DFT results

compound	space group	functional	average volume per atom [Å³/atom]	lab value
BaV2O6·H2O	P212121	DFT (PBE)	14.5	-
orthorhombic CdTmCsTe3	Cmcm	AM05	37.0	volume = 36.54 Å³/atom (293 K, diffraction)
cubic CaB6	Pm-3m	HSE06+D3	9.8	volume = 10.21 Å³/atom (diffraction)
RhSn2	I4/mcm	vdW-DF2	22.8	volume = 19.25 Å³/atom (diffraction)
cubic BiAgCs2Cl6	-	LAK	32.5	volume = 31.43 Å³/atom (293 K, diffraction)
zircon-type VYbO4	-	DFT (r2SCAN)	12.8	volume = 12.87 Å³/atom (diffraction)
tetragonal TlS	I4/mcm	revPBE	29.8	volume = 25.76 Å³/atom (diffraction)
orthorhombic Ba4B11O20F	Cmc2_1	DFT-LDA	11.6	volume = 12.04 Å³/atom (296 K, diffraction)